When AgInS5Zn3 (P1, triclinic) is calculated with a hybrid's calculation of manganese's light (HSE06 ΔSCF on r2SCAN+U's structure, scaled to measurement), the luminescence energy of divalent manganese is 1.989 eV.
When monoclinic O6Sr2WZn is calculated with a hybrid's calculation of manganese's light (HSE06 ΔSCF on r2SCAN+U's structure, scaled to measurement) (remark: relaxed in a mixed state, so perhaps too high), the luminescence energy of divalent manganese is 1.481 eV.
When Ca2SiSe4 (Pnma) is calculated with a hybrid's calculation of manganese's light (HSE06 ΔSCF on r2SCAN+U's structure, scaled to measurement) (remark: relaxed in a higher quartet, so perhaps too high), the luminescence energy of divalent manganese is 1.687 eV.
When AgGaS5Zn3 (P1, triclinic) is calculated with a hybrid's calculation of manganese's light (HSE06 ΔSCF on r2SCAN+U's structure, scaled to measurement), the luminescence energy of divalent manganese is 2.049 eV.